## Sn8PbSi (space group I-4)
MS-B86bl results
density of states within about 0.2 eV of the Fermi level: 0.053 states/eV per atom

## CaSrAgGa (space group F-43m)
PET-OMAD-S (machine-learned potential) results
bulk modulus: 35 GPa

## BiAlO3 (space group R-3)
DD-r2SCANH results
calculated band gap: 5.0 eV

## TiTaNb2 (space group Fm-3m)
DFT-PBEsol results
energy of formation: 0.0 eV/atom

## BSi2As (space group I-42d), +1.5% (001) biaxial strain
DFT-PBEsol results
energy relative to the unstrained cell: 4.705 meV/atom
mean in-plane stress, positive in tension: 3.065 GPa

## ordered Mg0.5Cd0.5SiSb2 (space group I-4)
hybrid DFT (HSE06) results
calculated smallest direct gap: 1.330 eV

## WC-type MoP
HSE12s results
lowest optical phonon at the zone centre (negative if imaginary): 425.0 cm⁻¹

## ordered GeS0.4Se0.6 (space group I4/mmm)
vdW-DF2 results
mean electron mass: 0.20 m_e

## Nb6C2ON3 (space group Cm), -1.2% (001) biaxial strain
SevenNet-l3i5 (machine-learned potential) results
volume: 12 Å³/atom

## Sc2MoAl2Ga (space group C2/m)
PET-OMAD-S (machine-learned potential) results
volume: 17 Å³/atom

## NiAs-type NbS (space group P63/mmc), uniaxially strained by +2% along [1-100]
r2SCAN+SOC results
volume: 16 Å³/atom
expt.: unstrained NbS (P63/mmc): volume = 15.42 Å³/atom (diffraction)

## chalcopyrite ZnGeAs2, +1.2% (001) biaxial strain
PET-OMAD-S (machine-learned potential) results
energy relative to the unstrained cell: 2.092 meV/atom
mean in-plane stress, positive in tension: 1.221 GPa

## ordered W0.5Mo0.5O2 (space group Cmmm)
r2SCAN-L results
density of states within about 0.2 eV of the Fermi level: 0.319 states/eV per atom

## TiTaW2 (space group Pmmm)
DFT-PBEsol results
energy of formation: 0.0 eV/atom

## Ba2TaSnO6 (space group Fm-3m)
hybrid DFT (HSE06) results
volume: 15 Å³/atom

## PdCu4Sb (space group F-43m), pressurized to 8 GPa
MACE-MPA-0 (machine-learned potential) results
remark: without LO-TO splitting
top optical phonon: 330 cm-1